Calculations on RbKCeF6 (space group P-31c, no. 163) with r2SCAN yield a volume of 22 Å³ per atom.
With r2SCAN+rVV10, we obtain for C2H5CuINS (space group P31c) a volume of 14 Å³ per atom. Experiment gives C2H5CuINS (P31c) a volume of 14.87 Å³/atom (296 K, diffraction).
Calculations on CaP15 (space group P-1, no. 2) with r2SCAN+rVV10 yield a volume of 20 Å³ per atom.
With r2SCAN, we obtain for Nb2Ir2InSb (space group I-42d, no. 122) a volume of 20 Å³ per atom.
With r2SCAN, we obtain for ScNi5P2 (space group Immm, no. 71) a volume of 12 Å³ per atom.
With r2SCAN, we obtain for Ba2Ag3Zn (space group Fmmm, no. 69) a volume of 29 Å³ per atom.
Calculations on Y4IrAu3 (space group P4/mmm, no. 123) with r2SCAN yield a volume of 22 Å³ per atom.
Calculations on PbNbF6 (space group C2/m) with r2SCAN yield a volume of 20 Å³ per atom.
With r2SCAN, we obtain for Pd2HfIn (space group P4/mmm) a volume of 18 Å³ per atom.
With r2SCAN, we obtain for Ba6Ag5Ge (space group Immm, no. 71) a volume of 34 Å³ per atom.
With r2SCAN, we obtain for NpO3 (space group I4/mcm) a volume of 18 Å³ per atom.
With r2SCAN, we obtain for SrZn2Al5 (space group Immm, no. 71) a volume of 19 Å³ per atom.
With r2SCAN, we obtain for MgZn2-type TbOs2 a volume of 18 Å³ per atom.
With r2SCAN, we obtain for Sr3Ni2Sn3 (space group C2/m, no. 12) a volume of 27 Å³ per atom.
Calculations on Ag4AuIn (space group Cmmm, no. 65) with r2SCAN yield a volume of 18 Å³ per atom.
With r2SCAN, we obtain for CuAuGe (space group P4/nmm, no. 129) a volume of 16 Å³ per atom.